AlKSb$_4$(203) in Pnma | DFT (r2SCAN) (remark: may be polar) | E$_{surf}$ 0.5 J/m2
ordered Hg$_{0.2}$Cd$_{0.8}$Te$_{0.2}$Se$_{0.8}$ in I-4, neutral missing cadmium atom (v$_\text{Cd}$) | r2SCAN+rVV10 | net magnetic moment of the vacancy supercell relative to the pristine supercell 0.00 Bohr magnetons
Be$_{15}$Au$_{22}$Ir$_{10}$ in Pm | DFT (r2SCAN) | magnetic moment per atom 0.0 Bohr magnetons per atom
Cd$_2$Rh$_5$SiB$_2$ in P4/mbm | DFT (r2SCAN) | shear modulus of elasticity 90 GPa | Young modulus 237 GPa
Ga$_2$Se$_3$ in P6$_1$ | DFT (r2SCAN) | incompressibility 33 GPa [experimental value: Ga2Se3 (Cc): bulk modulus = 51 GPa (powder, high-pressure X-ray diffraction)]
Al$_5$Gd$_3$O$_{12}$ garnet, neutral missing oxygen atom (v$_\text{O}$), O-rich | DFT (r2SCAN) | E$_{form}$ 6.9 eV
Mn$_2$V$_2$Ti(101) in I4/mmm | DFT (r2SCAN) | electron work function 3.8 eV
PdPt3Sc4O14 in R-3m | DFT (PBEsol) | shear modulus of elasticity 109 GPa | Young modulus 281 GPa
TiNa$_2$O$_3$ in Cmc2$_1$ | DFT (PBEsol) | theoretical density 2.70 g cm⁻³ | energy above the convex hull of competing phases 31 meV atom⁻¹ [experimental value: TiNa2O3 (phase not stated): density = 3.19 g/cm³]
ZnOs$_3$Ca$_2$ in P6$_3$/mmc | DFT-LDA | theoretical density 11.62 g cm⁻³ | energy above the convex hull of competing phases 111 meV atom⁻¹ | density of states at the Fermi level 0.84 per eV per atom
Al4SbAs3 in P63mc | hybrid DFT (HSE06) | theoretical band gap 1.7 eV
W$_2$ZrO$_8$ in P2$_1$3 | DFT (r2SCAN) | hole self-trapping energy 1.04 eV | ε$_{STH}$ − ε$_{VBM}$ 2.63 eV